Computed values

GGA-PBE predicts that Lu3NbO7 (Cmcm) has a volume of 12.5 Å³/atom.

GGA-PBE predicts that a (11-20) film of PdTe (about 10 Å thick, with Ni for the outermost Pd) has a work function of 4.64 eV.

GGA-PBEsol gives a (10-10)-oriented surface of NiZnSn2 (P-3m1, No. 164) (7.2-Å-thick slab) a surface energy of 1.00 J/m2.

r²SCAN gives V2CoNiSiGe (I2_12_12_1, No. 24) a largest spin moment on one atom of 0.616 μB.

GGA-PBE gives a (10-10)-oriented surface of LiBaBi (P-62m, No. 189) (21.8-Å-thick slab) an electron affinity of 2.15 eV.

rev-vdW-DF2 predicts that FeNi2Br6 (C2/m, No. 12) has a mean spacing of the layers of 6.109 Å.

r²SCAN gives a thin (110)-oriented layer of NaYAgIn (~8 Å thick, outermost In replaced by Tl) a density of states within about 0.2 eV of the Fermi level of 0.723 states/eV per atom.

MACE-MPA-0 (machine-learned potential) predicts that a (1 0 0)-oriented surface of TiGeO4 (Cmmm, No. 65) (12.8-Å-thick slab) has a surface energy of 0.49 J/m2.

r²SCAN predicts that an isolated sheet of Al5In3Ga4Te2Se10 (remark: doubtful) has an electron affinity of 3.73 eV.

AM05 gives a neutral Al vacancy defect in WAlBi (I4mm, No. 107) (27-atom supercell, referenced to the pure elements) (remark: doubtful: it includes the strain energy of another functional's geometry) a formation energy of 1.32 eV.

GGA-PBEsol predicts that a (0 1 0)-oriented surface of TiVSi4 (Amm2, No. 38) (3.5-Å-thick slab) has a calculated band gap of 0.00 eV.

GGA-PBE gives a (10-11)-oriented surface of rhombohedral Ni3S2 (12.2-Å-thick slab) a calculated band gap of 0.00 eV. In the lab, bulk Ni3S2 (R32) shows a band gap of 0 eV (a metal, no gap).

GGA-PBEsol predicts that a neutral Se vacancy defect in SnGe2SeTe2 (P3m1, No. 156) (cell size N_atoms = 24) has a mean outward shift of the defect site's first shell of neighbours of -0.226 Å and a largest shift of a host atom of 0.396 Å.

GGA-PBE predicts that a thin (001)-oriented layer of FeCoNi (approximately 12 Å thick, indexed in the unit cell of the ordered structure) has a work function of 4.99 eV.

HSE06@PBE predicts that the (100) surface of TaNO (C2/m) (12.4 Å film) has a calculated band gap of 3.65 eV. When bulk TaNO (C2/m) is measured, the band gap is 2.03 eV (powder, optical).

HSE predicts that MoSSe (P-6m2, No. 187) has a calculated widest gap near the Fermi level of 1.070 eV and a calculated gap between filled and empty levels of 1.070 eV. Experimentally, MoSSe (P3m1) has a band gap of 1.96 eV (film, 1 layer, 13 K, scanning tunnelling spectroscopy).

GGA-PBE gives a (1 0 1)-oriented surface of LaCo2Ge2 (I4/mmm, No. 139) (3.8-Å-thick slab) a calculated band gap of 0.00 eV.

r2SCAN+rVV10 gives B2 RuAl (Pm-3m, No. 221) a density of states within about 0.4 eV of the Fermi level of 0.705 states/eV per atom.

vdW-DF-cx predicts that Mg2Cd2HgTe3Se2 (C2, No. 5) (remark: doubtful: it includes the strain energy of another functional's geometry) has a formation energy of -0.59 eV/atom.

PW91 gives ordered Zr0.5Ti0.5Li (Imma, No. 74) a bulk modulus of 33 GPa.

LDA predicts that tetragonal SiS2 (I-42d) has a volume of 20.7 Å³/atom. As measured, SiS2 (I-42d) has a volume of 21.34 Å³/atom (diffraction).

GGA-PBEsol predicts that a neutral P interstitial in Ga2AlP2Sb (Imm2) (under -2.25% of biaxial strain in the (001) plane ({001} on the underlying tetragonal axes), 30-atom cell, from the pure elements) has a formation energy of 2.30 eV.

GGA-PBEsol predicts that Sn substituting for Ga in CuAu-ordered GaAlAs2 (P-4m2) (1 in 8) has a lattice constant a of 4.037 Å, a lattice constant c of 5.715 Å, a mean distance from the doped site to its 4 nearest neighbours of 2.649 Å and a change in volume per atom of 2.103 %.

GGA-PBE gives a neutral Al-on-As antisite defect in cubic AlAs (cell size N_atoms = 54) a net spin moment of the cell of 2 μB and a largest spin moment on one atom of 0.190 μB.